formula & space group & system & theory & remark & result & expt. \\
\hline
hydrogen chloride & Pnma, No. 62 & at 3 GPa & rev-vdW-DF2 & - & atomic volume 14.7 Å^3/atom & HCl (Cmc21) at ambient pressure: volume 19.77 Å³/atom (diffraction) \\
ordered BCl$_{1.5}$I$_{1.5}$ & P$\bar{6}$, No. 174 & at 1 GPa & DD-r2SCANH & - & calculated lowest direct bandgap 4.988 eV & - \\
Cu$_{2}$ScLuO$_{2}$Se$_{2}$ & P4mm, No. 99 & - & DFT-r2SCAN & - & electron effective mass 1.61 m₀ & - \\
SnHf$_{2}$S$_{4}$Se$_{2}$ & P$\bar{3}$m1, No. 164 & - & r2SCAN+D3(BJ) & - & a 3.685 angstrom; c 18.05 angstrom; volumetric mass density 5.960 g cm⁻³; mean nearest-neighbour distance 2.590 angstrom & - \\
C$_{6}$H$_{6}$BrN & P2$_{1}$/m, No. 11 & at 1.5 GPa & r2SCAN+D3(BJ) & without LO-TO splitting & maximum zone-center phonon frequency (no LO-TO splitting) 3223 cm⁻¹ & - \\
C$_{7}$H$_{6}$FN$_{3}$O$_{4}$S$_{2}$ & P1, No. 1 & - & r2SCAN+D3(BJ)-ATM & - & enthalpy of formation -0.44 eV/atom & - \\
BiScZn & P4/nmm, No. 129 & - & MACE-MPA-0 (machine-learned potential) & doubtful: it relaxed to a cell whose proportions differ from the given one's by over 8% & bulk modulus B$_{0}$ 32 GPa & - \\
Ca$_{2}$Sr$_{2}$Sb$_{2}$Se & I4/mmm, No. 139 & - & DFT-PBEsol & - & calculated band-gap energy 0.68 eV & - \\
GaAlAu$_{2}$S$_{4}$ & I222, No. 23 & - & PBEsol+D3 & doubtful: it relaxed to a cell whose proportions differ from the given one's by over 8% & enthalpy of formation -0.66 eV/atom & - \\
CsCuF6 & R-3 & +0.5% biaxial strain in the (10-10) plane & DFT-HSE06 & - & calculated lowest direct bandgap 2.958 eV; energy difference ΔE with respect to the unstrained lattice 0.054 meV/atom; avg. in-plane stress (+ = tension) 0.108 GPa & - \\
Zn$_{2}$HgCdTe$_{4}$ & Pm, No. 6 & Pm order with 46% unlike pairs & MACE-MPA-0+D3(BJ) (machine-learned potential) & - & atomic volume 31.7 Å^3/atom & - \\
WMo2Te6 & C2/m & - & MS-PBEl & - & N(E) within ~0.2 eV of E$_{F}$ 0.546 states/eV per atom & - \\
BiIn$_{5}$Ag$_{2}$Ni$_{2}$ & P3m1, No. 156 & +1.5% biaxial strain in the (0001) plane & r2SCAN+rVV10 & doubtful & N(E) within ~0.2 eV of E$_{F}$ 0.424 states/eV per atom & - \\
tantalum pentoxide & C2/m, No. 12 & at 6 GPa & DFT-HSE06 & - & calculated band-gap energy 3.57 eV & Ta2O5 (Amm2) at ambient pressure: band gap 4.0 eV (powder, diffuse reflectance) \\
double perovskite NbLa$_{2}$LiO$_{6}$ & - & -1.2% biaxial strain in the (001) plane & DFT-HSE06 & - & distance from lanthanum to the furthest atom in its first coordination sphere 2.868 angstrom; (001) out-of-plane strain 1.244 % & - \\
CrLi$_{2}$RbO$_{4}$ & I$\bar{4}$2m, No. 121 & spins alternating (001) planes & v2-sregTM & - & magnetization M 0.00 μB per atom & - \\
orthorhombic Cs$_{2}$ZnSi & Cmcm & - & DFT-HSE06 & - & a 11.65 angstrom; cell length b 8.002 angstrom; c 6.669 angstrom; volumetric mass density 3.837 g cm⁻³; mean nearest-neighbour distance 3.081 angstrom; smallest first-neighbour distance of cesium 3.784 angstrom & - \\
ordered GeSe$_{0.75}$Te$_{0.25}$ & R3m, No. 160 & - & DFT-PBEsol & - & calculated lowest direct bandgap 0.951 eV & - \\
InRh$_{7}$ & Fm$\bar{3}$m, No. 225 & - & DFT-r2SCAN & - & a 7.713 angstrom; volumetric mass density 12.09 g cm⁻³; mean nearest-neighbour distance 2.727 angstrom & - \\
Ni$_{2}$Co$_{5}$Ge$_{4}$ & P3m1, No. 156 & - & mBEEF & doubtful: it includes the strain energy of another functional's geometry & enthalpy of formation -0.19 eV/atom & - \\
Mg5Ag6Al & Immm & - & PET-MAD-S 1.6 (machine-learned potential) & - & isotropic shear modulus μ (Hill approximation) 32.06 GPa; isotropic Young's modulus in the Voigt–Reuss–Hill (VRH) scheme 83.65 GPa; Poisson's ratio (Voigt–Reuss–Hill average) 0.305; polycrystalline longitudinal sound velocity 4.270 km/s; polycrystalline transverse sound velocity 2.263 km/s; Debye temperature from elastic constants 289.6 K & - \\
Ga$_{2}$Ru$_{3}$Nb$_{3}$ & R3m, No. 160 & - & r2SCAN+SOC & - & calculated band-gap energy 0.00 eV & - \\
Ba3IrO6 & C2/m & +2.4% biaxial strain in the (010) plane & mBEEF & - & maximum local spin moment 1.580 Bohr magnetons & - \\
LaMg$_{2}$Er & Fm$\bar{3}$m, No. 225 & - & DFT (LDA) & doubtful & N(E) within ~0.2 eV of E$_{F}$ 3.793 states/eV per atom; Fermi velocity averaged over the Fermi surface 0.912 10⁵ m/s; spin polarization around the Fermi energy -70.85 % & - \\
nickel titanate & R32, No. 155 & R32 order with 12% unlike pairs & DFT-PBEsol & - & atomic volume 9.9 Å^3/atom & NiTiO3 (R-3): volume 10.08 Å³/atom (diffraction) \\
C$_{6}$HI$_{2}$N$_{3}$O$_{6}$ & C2, No. 5 & - & HSE06+D3 & - & calculated lowest direct bandgap 3.107 eV & - \\
Cs2CaPbBr6 & Fm-3m & - & vdW-DF-cx & doubtful: it includes the strain energy of another functional's geometry & enthalpy of formation -2.03 eV/atom & - \\
Sc2PtAgAl4 & Amm2 & - & DFT-r2SCAN & - & enthalpy of formation -0.72 eV/atom & - \\
SnB$_{2}$VO$_{6}$ & R$\bar{3}$, No. 148 & -0.8% uniaxial strain along [0001] & PBEsol+DMFT & - & calculated band-gap energy 0.65 eV & - \\
MnSO4 & Cmcm & +3% shear strain between [010] and [100] & mBJ & - & magnetization M 0.83 μB per atom & - \\
PtFe$_{2}$ & P$\bar{3}$m1, No. 164 & at 5 GPa & DFT-r2SCAN & - & atomic volume 13.1 Å^3/atom & - \\
C12H12N2Te2 & P-1 & at 1 GPa & r2SCAN+D3(BJ) & doubtful: the cell isn't fully relaxed & atomic volume 10.5 Å^3/atom & C12H12N2Te2 (P-1) at ambient pressure: volume 11.63 Å³/atom (93 K, diffraction) \\